First-principles data

- Mg2Ir2Ga3 in C2/m, +2.4% biaxial strain in the (001) plane: DFT-r2SCAN unit-cell parameter a 9.720 Å, lattice constant b 3.967 Å, unit-cell parameter c 6.747 Å, density 8.827 g cm⁻³, ⟨d_NN⟩ 2.587 Å, shortest bond length from Mg to its first coordination sphere 2.804 Å
- TiZr3SSe7 in P3m1, +2.4% biaxial strain in the (0001) plane: HSE06+D3 unit-cell parameter a 3.795 Å, unit-cell parameter c 24.67 Å, density 4.891 g cm⁻³, ⟨d_NN⟩ 2.648 Å, shortest bond length from Ti to its first coordination sphere 2.602 Å, maximum distance from Ti to its first-shell neighbors 2.602 Å
- NbW₃S₄Se₄ in No. 187, (0001)-plane biaxial strain: -3%: r2SCAN+D3(BJ) unit-cell parameter a 3.169 Å, unit-cell parameter c 25.64 Å, density 8.105 g cm⁻³, ⟨d_NN⟩ 2.456 Å, shortest bond length from Nb to its first coordination sphere 2.549 Å, maximum distance from Nb to its first-shell neighbors 2.549 Å
- Ba₂SrSn₂O₇ in No. 139, at 10 gigapascals: DFT-r2SCAN unit-cell parameter a 4.030 Å, unit-cell parameter c 20.96 Å, density 6.944 g cm⁻³, ⟨d_NN⟩ 2.171 Å, shortest bond length from O to its first coordination sphere 2.003 Å, maximum distance from O to its first-shell neighbors 2.050 Å
- HfZrTi₂Ge₈ in No. 25: DFT-r2SCAN unit-cell parameter a 3.719 Å, lattice constant b 3.727 Å, unit-cell parameter c 14.76 Å, density 7.683 g cm⁻³, ⟨d_NN⟩ 2.639 Å, shortest bond length from Ti to its first coordination sphere 2.698 Å
- CaSeO3 in P21/c, -0.75% biaxial strain in the (010) plane: DFT-r2SCAN unit-cell parameter a 6.353 Å, lattice constant b 6.832 Å, unit-cell parameter c 8.130 Å, density 3.944 g cm⁻³, ⟨d_NN⟩ 1.841 Å, shortest bond length from O to its first coordination sphere 1.698 Å
- BaCaBiBr in No. 166, uniaxial [1-100] strain of -4.5%: DFT-r2SCAN unit-cell parameter a 5.152 Å, unit-cell parameter c 39.83 Å, density 4.920 g cm⁻³, ⟨d_NN⟩ 3.201 Å, shortest bond length from Bi to its first coordination sphere 3.155 Å, maximum distance from Bi to its first-shell neighbors 3.778 Å
- Anh-B (Mg₁₄Si₅O₂₄): DFT-HSE06 unit-cell parameter a 10.06 Å, lattice constant b 14.18 Å, unit-cell parameter c 5.870 Å, density 3.430 g cm⁻³, ⟨d_NN⟩ 1.816 Å, shortest bond length from Mg to its first coordination sphere 1.982 Å [measured: a = 10.048, b = 14.178, c = 5.868 Å (diffraction, on the paper's own axes), density 3.435 g/cm³ (anhydrous B, from X-ray cell)]
- Hf3CoNi2Si3 in P3m1, +4.5% uniaxial strain along [0001]: DFT-r2SCAN unit-cell parameter a 3.880 Å, unit-cell parameter c 11.29 Å, density 8.976 g cm⁻³, ⟨d_NN⟩ 2.435 Å, shortest bond length from Ni to its first coordination sphere 2.365 Å, maximum distance from Ni to its first-shell neighbors 3.286 Å
- InPSTe2 in Imm2: DFT-r2SCAN unit-cell parameter a 4.009 Å, lattice constant b 5.710 Å, unit-cell parameter c 24.45 Å, density 5.140 g cm⁻³, ⟨d_NN⟩ 2.700 Å, shortest bond length from S to its first coordination sphere 2.608 Å
- Pd₂AgSn in No. 123: DFT-PBEsol unit-cell parameter a 4.163 Å, unit-cell parameter c 3.773 Å, density 11.16 g cm⁻³, ⟨d_NN⟩ 2.809 Å
- SnZnSSe in No. 156, (0001)-plane biaxial strain: +2%: r2SCAN+rVV10 unit-cell parameter a 3.935 Å, unit-cell parameter c 15.63 Å, density 4.677 g cm⁻³, ⟨d_NN⟩ 2.505 Å, shortest bond length from Se to its first coordination sphere 2.718 Å, maximum distance from Se to its first-shell neighbors 2.719 Å